- Ca₄LaO(BO₃)₃ (space group Cm, No. 8): BEEF-vdW lattice constant a 8.231 Å, lattice constant b 16.290 Å, lattice constant c 3.665 Å, cell angle β 101.38 degrees; vs expt.: a = 8.166, b = 16.076, c = 3.631 Å (295 K, powder XRD, on the paper's own axes)
- antifluorite Be₂B (space group Fm3̄m, No. 225): PBEsol elastic constant C33 266 GPa, elastic constant C44 136 GPa, elastic constant C66 136 GPa
- HfNiSn half-Heusler: LAK volume 19.6 Å³ per atom; vs expt.: volume 18.76 Å³/atom (diffraction)
- chalcopyrite ZnSiP2 (space group I-42d): PBE0 static dielectric constant 10.4; vs expt.: static permittivity 11.52 (average over crystal directions)
- Cs2CuCl4 (space group Pnma): vdW-DF3-opt2 isotropic shear modulus 5.47 GPa, isotropic Young's modulus 14.7 GPa, isotropic Poisson's ratio 0.346, elastic constant C11 28.6 GPa, elastic constant C12 7.0 GPa, elastic constant C13 12.9 GPa
- LuCo₃B₂ (space group P6/mmm, No. 191): r2SCAN spin moment of Co 0.57 μB
- filled skutterudite PrFe₄P₁₂: LDA volume 13.4 Å³ per atom; vs expt.: volume 14.03 Å³/atom (diffraction)
- CsErZnTe₃ (space group Cmcm, No. 63): B3LYP lattice constant a 4.500 Å, lattice constant b 17.598 Å, lattice constant c 11.888 Å; vs expt.: a = 4.36, b = 16.706, c = 11.534 Å (153 K, diffraction, on the paper's own axes)
- MgAl₂O₄ spinel: r2SCAN+D3 elastic constant C33 287 GPa, elastic constant C44 156 GPa, elastic constant C66 156 GPa; vs expt.: C44 156.5 GPa (spinel, single crystal)
- LuSi (space group Cmcm): PBE0 formation energy -0.82 eV per atom
- ferberite (FeWO₄) (space group P2/c, No. 13): PBE0 formation energy -2.02 eV per atom; vs expt.: formation enthalpy -1155 kJ/mol (298 K)
- demicheleite-(Cl) (BiSCl): RPBE (remark: it relaxed far from the starting structure) lattice constant a 8.429 Å, lattice constant b 4.104 Å, lattice constant c 13.230 Å; vs expt.: a = 7.751, b = 3.995, c = 9.992 Å (diffraction, on the paper's own axes)
- 2H-WSe₂ (space group P6₃/mmc, No. 194): HSEsol volume 20.5 Å³ per atom; vs expt.: volume 20.15 Å³/atom (diffraction)
- haydeeite (Cu₃Mg(OH)₆Cl₂): PBE0 Debye temperature 426 K
- WAl₄ (space group Cm, No. 8): r2SCAN formation energy -0.16 eV per atom
- matlockite-type BaClF: LAK calculated band gap 6.01 eV
- AlB2-type MgB2 (space group P6/mmm): r2SCAN0 (remark: the same as without the splitting, since it is a metal in r²SCAN0) highest phonon at Γ with LO-TO splitting 757 cm⁻¹
- AlB2-type ZrB₂: PBEsol formation energy -1.08 eV per atom; vs expt.: formation enthalpy -323 kJ/mol, or -1.12 eV/atom (298 K)
- fluorite-type LaH₂ (space group Fm3̄m, No. 225): PBE0 formation energy -0.75 eV per atom; vs expt.: formation enthalpy -208 kJ/mol (roughly)
- CeSn₃ (space group Pm3̄m, No. 221): BLYP volume 28.9 Å³ per atom; vs expt.: volume 26.14 Å³/atom (diffraction)
- Ni2P (space group P-62m): AM05 magnetic moment 0.00 μB per atom
- rock-salt PbSe (space group Fm-3m): PBE+D3 static dielectric constant 146.0; vs expt.: static permittivity 206 (300 K, low frequency)
- KV₂O₄(IO₃)₃ (space group Ima2, No. 46): PBE0 volume 15.5 Å³ per atom; vs expt.: volume 15.30 Å³/atom (293 K, diffraction)
- MoSi2-type Hf₂Cu (space group I4/mmm, No. 139): HSEsol formation energy -0.14 eV per atom